Crystal; Space group; System; measured; Functional; Remark; Result
Mg₂HgZnS₄; #121; Sb_Zn, 1 in 5; -; r²SCAN; -; "unit-cell parameter a 5.794 angstrom; c-axis length 11.07 angstrom; average distance from the dopant site to its 4 nearest neighbors 2.672 angstrom; volume change per atom 2.918 %"
Mn₃Co₂; #15; (001) slab, 11.7 Å film; -; PBEsol; doubtful; magnetic moment per atom 0.59 μB/atom
Pt₄SSe₅Te₂; #156; P_Se (site 1 of 5), 1 in 15; -; r²SCAN+rVV10; -; density of states within about 0.4 eV of the Fermi energy 0.260 states/eV per atom
SrMg₃C₈; #8; -; -; PBEsol; doubtful; orientationally averaged effective hole mass (harmonic average) 5.679 m₀
LaSn₂O₆; #121; -; -; PBEsol; -; density of states within about 0.4 eV of the Fermi energy 0.739 states/eV per atom
ZrAg₄; #71; -; -; EAM (force field); -; cell volume per atom 18.3 Å^3/atom
CaPtGa; P-6m2; neutral Pt vacancy, 36-atom cell, from the pure elements; -; r²SCAN+SOC; doubtful: it includes the strain energy of another functional's geometry; defect formation energy 2.12 eV
ScMnSi; -; (100)-oriented film, about 8 Å thick (on the ordered crystal's own axes), with V for the outermost Mn; -; r²SCAN; -; magnetic moment per atom 0.87 μB/atom
Li₃BrI₂; #44; Se_I, 1 in 18; -; PBEsol; -; "theoretical maximum bandgap in the neighbourhood of the Fermi energy 3.438 eV; theoretical highest occupied to lowest unoccupied eigenvalue gap 0.447 eV"
InCu₃Au₄Sn₄; #12; -; -; r²SCAN; -; ΔHf -0.03 eV/atom
MoPd₉Ag₂; #123; Mg_Ag, 1 in 4; -; OFR2; -; substitutional energy -1.71 eV
SrCa3Zn2; P4mm; neutral Sr vacancy, 24-atom cell, from the pure elements; -; r²SCAN+SOC; -; defect formation energy 1.54 eV
V₄SbSe₈; #216; (001) slab, 15.3 Å film; -; HISS; -; largest atomic spin magnetic moment 2.092 μB
Ga₇N₂P₂As₃; #1; O_N (site 2 of 2), 1 in 4; -; LDA; doubtful: it includes the strain energy of another functional's geometry; substitutional energy -1.86 eV
ordered Zn₀.₅Cd₀.₅Se; #31; -; Zn0.5Cd0.5Se (alloy, F-43m): band gap 2.1 eV (experimental value quoted from Adachi's 2009 compilation); vdW-DF-cx; -; theoretical energy band gap 0.95 eV
Pt₈PdAl₂; #12; (001) slab, 17.8 Å film; -; r²SCAN+SOC; doubtful: it includes the strain energy of another functional's geometry; surface energy per unit area 1.94 J m-2
NaUO4; R-3m; neutral U vacancy, 24-atom cell; -; HSE06; -; "net spin magnetic moment per cell 8 μB; largest atomic spin magnetic moment 0.841 μB"
In₂Ga₄Te₃S₃; #8; -; -; HSE12s; -; theoretical energy band gap 1.96 eV
α-MoB2; P6/mmm; -; -; vdW-DF3-opt2; -; density of states within about 0.4 eV of the Fermi energy 0.493 states/eV per atom
WVO4; I41md; (110) surface, 9.4 Å film; -; r²SCAN; -; surface energy per unit area 1.19 J m-2
PtPd₂Te₄Se₂; #8; S_Se (next to 3 Pd), 1 in 6; -; PBEsol; doubtful: the average over energy may be far from the value at the Fermi level itself, and can even change the other way; density of states within about 0.4 eV of the Fermi energy 0.411 states/eV per atom
Hf₂ZrVSe₈; #10; Ta_Hf (site 1 of 2), 1 in 4; -; PBEsol+DMFT; -; "largest long-lived d-shell local moment in the paramagnetic state 1.613 μB; largest unscreened (instantaneous) d-shell local moment 2.261 μB"
Nb₆Mn₅Ru; #71; (001) slab, 12.9 Å film; -; PBEsol; -; work function Φ 4.45 eV
FeCo3Ni3; R3m; (11-20) surface, 3.7 Å film; -; optPBE-vdW; -; work function Φ 4.67 eV